Formula	Symmetry	System	lab value	Functional	Remark	Result
Hf3GaC	Cmcm, no. 63	-	-	r2SCAN meta-GGA	-	upper limit of the phonon spectrum 597 1/cm; DOS-weighted average phonon frequency ω_av 222 1/cm; first-moment Debye temperature 425 K; largest phonon band gap 300 1/cm; ZPVE 41.2 meV per atom; c_v at 298 K 0.178 J g⁻¹ K⁻¹
NiRhF6	R-3, no. 148	-	-	r2SCAN+U	-	net magnetization 0.4 Bohr magnetons per atom
Sr2NBr	R-3m	electrons	-	HSE06 + spin-orbit coupling	-	maximum power factor divided by relaxation time at 300 K 13 ×10¹⁰ W/(m K² s); maximum power factor divided by relaxation time at 600 K 36 ×10¹⁰ W/(m K² s); maximum power factor divided by relaxation time at 900 K 64 ×10¹⁰ W/(m K² s)
CuWO3F2	P21/m, no. 11	-	-	PBEsol+U	-	high-frequency relative permittivity 3.98; phonon contribution to the static permittivity 9.90; refr. index 1.99; double refraction 0.226; reflectivity below the band gap 0.110; electronic polarizability α_e 10.7 Å³ per formula unit
Ca6ZrSe8	Fm-3m, no. 225	-	-	r2SCAN+rVV10	-	c_v at 298 K 0.369 J g⁻¹ K⁻¹
YPd2Ga	Pnma, no. 62	-	-	r2SCAN meta-GGA	-	per-axis rms displacement of Y atoms from equilibrium at 298 K 0.097 Å; per-axis rms displacement of Pd atoms from equilibrium at 298 K 0.095 Å; per-axis rms displacement of Ga atoms from equilibrium at 298 K 0.087 Å
BaCa2P2	P-3m1, no. 164	at 600 K	-	r2SCAN+rVV10	-	a-axis lattice thermal conductivity of a single 100 nm grain 1.7 W/(m K); intragranular κ_lat along the b axis (grain size 100 nm) 1.7 W/(m K); lattice thermal conductivity along the c axis within a single 100 nm grain 1.2 W/(m K)
hP12-WB2	P63/mmc	-	resistivity = 23.49 μΩ cm (polycrystal, 295 K, four-point probe)	r2SCAN meta-GGA	-	intrinsic resistivity at 300 K 11 uOhm cm
BaHg2O2Cl2	P4/mbm, no. 127	-	-	r2SCAN meta-GGA	-	vibrational contribution to the free energy at 50 K 33 meV per atom; vibrational contribution to the free energy at 100 K 27 meV per atom; vibrational contribution to the free energy at 200 K 3 meV per atom; vibrational contribution to the free energy at 298 K -31 meV per atom; vibrational contribution to the free energy at 600 K -177 meV per atom; vibrational contribution to the free energy at 1000 K -429 meV per atom
Al2GeO5	Cmcm, no. 63	at 600 K	-	r2SCAN meta-GGA	-	a-axis lattice thermal conductivity of a single 100 nm grain 4.2 W/(m K); intragranular κ_lat along the b axis (grain size 100 nm) 3.7 W/(m K); lattice thermal conductivity along the c axis within a single 100 nm grain 4.4 W/(m K)
orthorhombic YFeO3	Pnma, no. 62	at 300 K	-	r2SCAN+U	-	cubic force at classical thermal amplitudes (% of harmonic) 14; four-phonon scattering as a percentage of all scattering of heat-carrying phonons 8; percentage contribution of tunneling to thermal conductivity 10
BaCa2Bi2	P-3m1, no. 164	at 600 K	-	r2SCAN+rVV10	-	cubic force at classical thermal amplitudes (% of harmonic) 29; four-phonon scattering as a percentage of all scattering of heat-carrying phonons 18; percentage contribution of tunneling to thermal conductivity 4
Mg14CoFeO16	P4/mmm, no. 123	-	-	r2SCAN+U	without LO-TO splitting	highest optical phonon frequency at Γ 630 1/cm
layered LiNbO2	-	-	-	r2SCAN meta-GGA	-	high-frequency relative permittivity 8.26; phonon contribution to the static permittivity 6.53; refr. index 2.87; double refraction 1.345; reflectivity below the band gap 0.234; electronic polarizability α_e 6.43 Å³ per formula unit
Ta2Co	I4/mcm	-	-	PBEsol + spin-orbit coupling	-	superconducting gap Δ 0.14 meV; London magnetic penetration depth 72 nm; coherence length in the superconducting state 300 nm; renormalized Sommerfeld coefficient γ_0(1 + λ_ep) 8.1 mJ/(K² mol of formula units); sum of the spin-up and spin-down DOS at the Fermi energy 0.78 per eV per atom; Drude plasma energy 3.3 eV
KCa4(BO3)3	Ama2, no. 40	CB electrons	-	r2SCAN + spin-orbit coupling	-	Seebeck coefficient at 900 K and a carrier concentration of 1e+18 cm⁻³ -585 μV/K; Seebeck coefficient at 900 K and a carrier concentration of 1e+19 cm⁻³ -389 μV/K; Seebeck coefficient at 900 K and a carrier concentration of 1e+20 cm⁻³ -208 μV/K; Seebeck coefficient at 900 K and a carrier concentration of 1e+21 cm⁻³ -85 μV/K